DFT results

Compound, Space group, Case, Theory, Remark, Result, lab value
Ca3TeO6, P21/c, -, HSE, -, computed minimum direct band gap 5.74 eV; computed E_gap with SO coupling 5.46 eV, -
ZnGeC8O8N12H20Cl4, P-1, -, HSE06+D3, -, net magnetic moment μ 0.00 μ_B/atom, -
AgCuZnSiTe4, I-4, -, HSE, -, computed band gap E_g 1.64 eV, -
BiGa2S4, P4/nnc, (2 1 0) slab, r²SCAN, -, surface energy per unit area 0.35 J/m2, -
MgHgSe2, I-42d, -, r²SCAN, -, volume 27.8 Å³/atom, -
KNd2NbO6, C2/m, -, r²SCAN, -, E_form -3.25 eV atom⁻¹, -
Li4Cr2Ti3V3O16, P1, "(1 -1 0) slab, on: cation", r2SCAN+U, with the H2O split, H2O adsorption energy (ΔE_ads) at a cationic metal or metalloid center -1.18 eV; relative energy of adsorption ΔE_ad(H2O) − ΔE_ad(NH3) at a surface metal or metalloid ion -0.05 eV, -
LaCuSn, P63/mmc, (10-12) surface, r²SCAN, -, surface energy per unit area 0.94 J/m2, -
Dy2Rh3Si5, C2/c, -, r²SCAN, -, ρ_calc 7.94 g/cm3; E_compound − E_competing phases -30 meV per atom; DOS at the Fermi level 0.37 per eV per atom, -
Gd4Te7, P-4m2, -, r²SCAN, -, volume 31.1 Å³/atom, -
Lu2Zr2O7, C2/m, (1 1 0) slab, r²SCAN, -, surface energy per unit area 1.31 J/m2, -
Hg4CdSe4S, I-4m2, -, r2SCAN+rVV10, -, average sound velocity v_m 1.45 km s⁻¹; highest acoustic velocity v_max over all propagation directions 3.28 km s⁻¹; minimum sound velocity over all directions 0.94 km s⁻¹; Z_ac (polycrystalline) 23.0 MRayl; minimum lattice thermal conductivity at room temperature (Cahill model) 0.33 W/(m K), -
Cu2MnSiSe4, Pmn21, -, r2SCAN+rVV10, -, volume 21.4 Å³/atom, -
MAX-phase Ta2GaC, -, (10-10) slab, the study of adsorption in HSE06+D4 (starting from r2SCAN's structures), -, adsorption energy ΔE_O calculated with HSE06+D4 -1.41 eV, -
Mo3N2, R-3m, -, HSE06+D3, -, computed band gap E_g 0.00 eV, -
Ag2GaBS4, I-4, -, r²SCAN, -, bulk elastic modulus 81 GPa, -
ZrNi4As2, P4_2/mnm, compare: elements, LDA, -, band gap calculated within the local density approximation 0.00 eV, -
MgCd3Se4, P-43m, (1 1 0) slab, r²SCAN, -, surface energy per unit area 0.41 J/m2, -
Mg2NF, I41/amd, (101) surface, r²SCAN, -, surface energy per unit area 1.07 J/m2, -
Al2SbAs, P-4m2, -, r2SCAN+rVV10, -, volume 25.8 Å³/atom, -
HfRhGe, Pnma, (0 0 1) slab, r²SCAN, -, WF 4.48 eV, -
GdCoIn5, P4/mmm, -, r²SCAN, -, E_form -0.30 eV atom⁻¹, -
ZrGeO4, I4_1/a, (0 0 1) slab, "HSE06, as a correction to r2SCAN+rVV10", -, "IP (HSE06) 8.74 eV; EA (HSE06, most stable surface) 2.93 eV", -
CuGaTeSe, I2_12_12_1, -, DD-r2SCANH with spin-orbit coupling, -, computed band gap E_g 0.99 eV, "CuGaTeSe (I-42d): band gap = 1.5 eV (film, optical transmittance and reflectance)"
CsPb2I5, I4/mcm, (3 3 2) slab, r2SCAN+rVV10, -, surface energy per unit area 0.27 J/m2, -
Sc4Zr2Co2N, C2/m, -, r²SCAN, -, net magnetic moment μ 0.00 μ_B/atom, -
B2 YIn, -, -, r²SCAN, -, bulk elastic modulus 61 GPa, -
Li2NiW2O8, P-1, (-1 1 1) slab, r2SCAN+U, -, H2O adsorption energy (ΔE_ads) at a cationic metal or metalloid center -0.94 eV; CO adsorption energy (ΔE_ads) at a cationic metal or metalloid center -0.33 eV; relative energy of adsorption ΔE_ad(CO) − ΔE_ad(H2O) at a surface metal or metalloid ion 0.61 eV, -
Ca2Hf7O16, R-3, -, "the study of doping limits (r2SCAN, against HSE06's band edges)", -, p-type Fermi-level pinning energy above the valence-band maximum 1.54 eV; n-type Fermi-level limit below E_C 0.97 eV, -
Lu3Pt4, R-3, (3-2-12) slab, r2SCAN+rVV10, -, WF 3.90 eV, -
In17Al6SbO36, P1, -, r²SCAN, -, computed band gap E_g 1.00 eV, -
Y3AlC3, Pmma, -, r2SCAN+D4, -, ρ_calc 4.39 g/cm3; E_compound − E_competing phases -10 meV per atom; DOS at the Fermi level 0.29 per eV per atom, -